DFT results

r2SCAN+U gives Co2GeO5 (Pnnm) a ΔHf of -1.3 eV per atom.

r²SCAN predicts that Zn2ZrO4 (Pc) has an atomic volume of 12 Å³ per atom.

r2SCAN+U predicts that SrBiCoSbO6 (Ama2) has a maximum on-site magnetic moment of 2.57 μ_B, a Js of 0.00 T and an energy advantage of parallel spin alignment over the best alternative arrangement of -4 meV per magnetic atom.

r²SCAN gives Zn2Ru2O5 (C2/m) a ρ of 7.12 g/cm³, an energy above the lowest-energy combination of other phases of 186 meV atom⁻¹ and an energy of cohesion of 4.44 eV per atom.

In experiments on Cs2O (R-3m), the density is 4.65 g/cm³ and the cohesive energy is 2.58 eV per atom (heats of formation). r²SCAN predicts that cesium monoxide (Fm-3m) has a ρ of 5.04 g/cm³, an energy above the lowest-energy combination of other phases of 76 meV atom⁻¹ and an energy of cohesion of 2.44 eV per atom.

r²SCAN gives Na2NiH6 (Fm-3m) a ρ of 2.12 g/cm³, an energy above the lowest-energy combination of other phases of -23 meV atom⁻¹ and an energy of cohesion of 2.56 eV per atom.

In the lab, Sb (R-3m) shows a volume of 29.99 Å³/atom (78 K, diffraction). r2SCAN+D4 gives rhombohedral Sb (R-3m) an atomic volume of 31 Å³ per atom.

r2SCAN+rVV10 gives LaInSe3 (Cmcm) a ΔHf of -1.5 eV per atom.

r2SCAN+rVV10 gives In2GeSe5 (P21/c) a calculated Eg^dir of 1.71 eV.

r2SCAN, contact part predicts that La12Fe6Sn (Im-3) (element: Fe) has a Fe contact hyperfine field Bc of 14.0 T.

r2SCAN+rVV10 gives Ag9Cu3Au4Te6S2 (R3) (no spin) a compression modulus of 48 GPa.

r²SCAN predicts that Sr2NiGa5Si (Pma2) has an atomic volume of 21 Å³ per atom.

HSE predicts that La2HfO5 (P21/c) has a calculated Eg^dir of 5.67 eV and a calculated Eg (with SOC) of 5.63 eV.

r2SCAN+U gives ScRhTiO6 (P312) a ρ of 4.86 g/cm³ and an energy above the lowest-energy combination of other phases of 102 meV atom⁻¹.

the RPA on the volume (on r2SCAN's orbitals) predicts that Si2O3NH (P21) has a volume in the random-phase approximation of 12.09 Å³ per atom.

diffusion Monte Carlo on cohesion (with LDA's fixed nodes, against r2SCAN+rVV10) gives Mg2SeBr2 (R-3m) a ΔE_coh (DMC − DFT) of -0.10 eV per atom.

r2SCAN+rVV10 predicts that the (011) facet of Cs8CrAs14O4 (C2) (NM calculation) has a surface energy of 0.2 J m⁻².

HSEsol predicts that BaZnSb2Te5 (Cmcm) has a net magnetization of 0.0 μ_B/atom.

r²SCAN predicts that praseodymium(III) hydride (Pnma) (remark: 4f levels left out) has a calculated band gap of 1.6 eV.

r2SCAN+rVV10 predicts that 1T'-tungsten disulphide (P21/m) has a net magnetization of 0.0 μ_B/atom.

HSE gives Mn2Si3O8 (P2221) a calculated band gap of 2.2 eV.

GGA-PBEsol predicts that CaLaNiN2 (I4mm) has a ΔHf of -0.9 eV per atom.

r2SCAN+U predicts that Li8Mn3Hf4O15 (Cm) has an energy gain of the lowest magnetic state found (collinear or noncollinear) over the trial's own order of 21.8 meV per magnetic atom, an energy gain of noncollinear order at fixed geometry of 23.0 meV per magnetic atom, an angle between the nearest non-collinear spins of 121 °, an energy gain of noncollinear order over the lowest collinear state of 21.8 meV per magnetic atom, a noncoplanar stabilization energy relative to the most stable coplanar or collinear spin configuration of 0.0 meV per magnetic atom and an energy of the FM state above the lowest magnetic order (collinear or noncollinear) of 204 meV per magnetic atom.

Measurements on Y2O3 (Ia-3) find a band gap of 5.5 eV. r²SCAN predicts that yttrium(III) oxide (R-3c) has a calculated Eg^dir of 5.19 eV.

r²SCAN gives La2Co4Cu5Ag (C2/m) a G-modulus of 37 GPa and a modulus of elasticity in tension of 100 GPa.

r2SCAN+rVV10 gives Cu3AsP (P42/nmc) a ρ of 6.27 g/cm³, an energy above the lowest-energy combination of other phases of 110 meV atom⁻¹, an energy of cohesion of 3.76 eV per atom and a DOS at the Fermi level of 0.50 per eV per atom.

LDA predicts that ZrNb3Mn4Si4 (P-62m) has a compression modulus of 220 GPa.

r²SCAN gives Y6O8(O2) (P21/c) a ρ of 5.41 g/cm³, an energy above the lowest-energy combination of other phases of 51 meV atom⁻¹ and an energy of cohesion of 6.90 eV per atom.

r²SCAN predicts that Na4TlNiO3 (P4/mmm) has a ΔHf of -1.1 eV per atom.

r2SCAN+rVV10 predicts that AlC (P42/mnm) has an atomic volume of 11 Å³ per atom.

r²SCAN predicts that TlCuMoSe2S2 (C2) has an atomic volume of 27 Å³ per atom.

r2SCANh gives PdTiO4 (P2/c) a calculated Eg^dir of 1.76 eV, a calculated Eg (with SOC) of 1.57 eV, a ρ of 5.88 g/cm³ and an energy above the lowest-energy combination of other phases of 58 meV atom⁻¹.